Computed values

With r2SCAN+D3(BJ)-ATM, we obtain for GaY (space group #63) a volume of 23.6 Å³ per atom. Experimentally, it has a volume of 23.79 Å³/atom (diffraction).
Calculations on CuScBaTe$_{3}$ (space group #11) with rVV10 (remark: doubtful: it includes the strain energy of another functional's geometry) yield a formation energy of -1.10 eV per atom.
Calculations on CuCaAsN (space group #129) with GGA-PBEsol yield a lowest optical phonon at the zone centre (negative if imaginary) of 86.66 cm⁻¹, a resistivity from phonons at 300 K (in the basal plane) of 10.93 μΩ cm, a resistivity from phonons at 300 K (along c) of 158.9 μΩ cm, an electron-phonon coupling constant λ of 0.234 and an electrons' mean free path at 300 K of 13.02 nm.
Calculations on Co3Ir3Ni2Si4 (space group I-42m) with PET-OMat-S (machine-learned potential) yield a formation energy of -0.36 eV per atom.
With PBEsol+DMFT, we obtain for ZrWCoSi2 (space group I-4m2) (+1.5% biaxial strain in the (110) plane) a largest lasting moment of a d shell in the paramagnet of 0.664 μB, a largest instantaneous moment of a d shell of 1.537 μB and a mass enhancement of the quasiparticles of 1.566.
With r²SCAN, we obtain for IrNaF$_{6}$ (space group #148) (+1.5% uniaxial strain along [1-100]) a density of 4.672 g/cm³ and a mean distance to the nearest neighbour of 1.935 Å.
With PET-OMAD-S (machine-learned potential), we obtain for CsRbSn2O3 (space group R-3m) (-2.4% biaxial strain in the (10-10) plane, other dimensions held) (remark: without LO-TO splitting) a highest zone-center phonon frequency of 681 cm⁻¹.
With BEEF-vdW, we obtain for NbWSe4 (space group P2/m) (on the lattice of NbWS4) a density of states within about 0.2 eV of the Fermi level of 0.514 states/eV per atom.
With r²SCAN, we obtain for NbSr$_{2}$O$_{4}$ (space group #139) (+1% uniaxial strain along [110]) a lowest optical phonon at the zone centre (negative if imaginary) of 86.98 cm⁻¹.
With GGA-PBEsol, we obtain for MgZn4S4Se (space group R3m) (+3% biaxial strain in the (0001) plane) an energy relative to the unstrained cell of 15.01 meV/atom and a mean in-plane stress, positive in tension of 3.771 GPa.
Calculations on Zn$_{3}$Cd$_{3}$S$_{2}$Te$_{4}$ (space group #8) (+1.5% biaxial strain in the (001) plane) with HSE yield a calculated smallest direct gap of 1.056 eV, an energy relative to the unstrained cell of 3.582 meV/atom and a mean in-plane stress, positive in tension of 1.304 GPa.
Calculations on Ga$_{5}$PAs$_{3}$Sb (space group #160) (+1.5% uniaxial strain along [11-20]) with HISS yield a calculated band gap of 0.82 eV.
Calculations on CdRbP (space group #187) with LDA yield a lowest optical phonon at the zone centre (negative if imaginary) of 80.84 cm⁻¹.
Calculations on AgCd2InS4 (space group I-42m) with LDA yield a lowest optical phonon at the zone centre (negative if imaginary) of 42.57 cm⁻¹.
Calculations on Ga$_{2}$NAs (space group #115) with PET-OMat-S+D3(BJ) (machine-learned potential) yield a volume of 16.6 Å³ per atom.
Calculations on AlSr$_{2}$O$_{4}$ (space group #139) with r²SCAN (remark: without LO-TO splitting) yield a highest zone-center phonon frequency of 636 cm⁻¹.